Simulation summary

According to r²SCAN, SrNiPdGeSi [Pma2] has a volume per atom of 17.9 Å3/atom. At the GGA-PBEsol level, SnSeTe [C2/m] shows a minimum first-shell coordination distance d_min of Te of 2.964 Å and a longest Te bond length in the first coordination shell of 3.260 Å. At the HSE06 level, La4GeSi3 [Pmm2] (+1.5% biaxial strain in the (001) plane, other dimensions held) shows a calculated E_gap of 0.00 eV. According to rev-vdW-DF2, Sn₂VSe₄Te₂ [P3m1] (remark: doubtful: it relaxed to a cell whose proportions differ from the given one's by over 8%) has a formation energy from the elements of -0.17 eV per atom. At the r²SCAN+D3(BJ) level, C22H25Br2NO2S2Pb [P-1] shows a calculated E_gap of 1.87 eV. At the r²SCAN level, Fe3Se4 [P63/m] (remark: doubtful: it includes the strain energy of another functional's geometry) shows a formation energy from the elements of -0.11 eV per atom. Experiment gives Fe3Se4 (C2/m) a formation enthalpy of -212.2 kJ/mol. At the HSE06+D3(BJ) level, Nb3TeSe5 [Cm] shows an electronic DOS in a window of about ±0.2 eV centered on the Fermi energy of 0.308 states/eV per atom. According to BLYP, CuInGa₄Se₈ [P-42m] has a volume per atom of 27.8 Å3/atom. According to PBEsol+DMFT, Mn₆RuPd [Pm-3] (keeping the V₆RuPd lattice) has a largest local d moment surviving at long times in the paramagnet of 3.209 μ_B and a largest equal-time local magnetic moment of any d shell of 3.455 μ_B. At the r²SCAN level, SrFeRhAs₂ [F222] (atomic ordering with I-4m2 symmetry) shows a volume per atom of 19.1 Å3/atom. At the GGA-PBEsol level, LuWO4 [Cmmm] shows a volume per atom of 12.4 Å3/atom. According to r²SCAN, Ni₂Cu₇Sn₃ [P3m1] has a calculated E_gap of 0.00 eV. According to r²SCAN+rVV10, Cd₂SeTe [Amm2] has a mean NN distance of 2.809 Å, a lattice constant a of 4.048 Å, a unit cell dimension b of 4.016 Å and an average distance from the Cd site to the atoms in its nearest-neighbour shell of 2.838 Å. According to r²SCAN+D3(BJ), monoclinic tetrathiafulvalene (C₆H₄S₄) has a frequency of the lowest Γ-point optical mode (negative values denote imaginary frequencies) of 39.46 cm^-1. At the r²SCAN+D3(BJ) level, CrF₅ [C2/m] (keeping the MoF₅ lattice) shows a maximum atom-resolved spin moment of 1.047 μ_B. According to GGA-PBEsol, Co₆PdGe₄ [P3m1] has a frequency of the lowest Γ-point optical mode (negative values denote imaginary frequencies) of 60.08 cm^-1. At the r²SCAN level, Sc₂CoAl₄Ge₂ [I4/mmm] (under biaxial strain of -3.6% in the (100) plane, other dimensions fixed) shows a mean NN distance of 2.469 Å, a minimum first-shell coordination distance d_min of Ge of 2.640 Å and a longest Ge bond length in the first coordination shell of 2.801 Å. At the DD-PBE0 level, Ga₂AlN₃ [F222] shows a calculated E_gap of 3.93 eV. Experiment gives Ga2AlN3 (alloy, P63mc) a band gap of 4.09 eV (film, photoluminescence peak). At the HSE06 level, Ca₂Ir₃As₄ [P4mm] (keeping the Ca₂Co₃As₄ lattice) shows a calculated E_gap of 0.00 eV. At the HSE06 level, ScInSe₃ [P2/m] shows an average distance from the Se site to the atoms in its nearest-neighbour shell of 2.581 Å. According to HSE06, La₂ZnPtO₆ [C2/m] has a lattice constant a of 9.785 Å, a unit cell dimension b of 5.547 Å, a unit-cell parameter c of 5.666 Å, a density ρ of 8.384 g/cc, a mean NN distance of 2.086 Å and a conventional-cell β of 125.2 degrees. At the GGA-PBEsol level, Al5PtPd2 [I4/mmm] shows a formation energy from the elements of -0.68 eV per atom. According to GGA-PBEsol, In₃O [P6₃22] has a formation energy from the elements of -0.41 eV per atom. At the GGA-PBEsol level, Ir₄PtNi [Pm] shows an electronic DOS in a window of about ±0.4 eV centered on the Fermi energy of 1.481 states/eV per atom, a spin polarization near the Fermi level of -1.59 % and a maximum atom-resolved spin moment of 0.182 μ_B.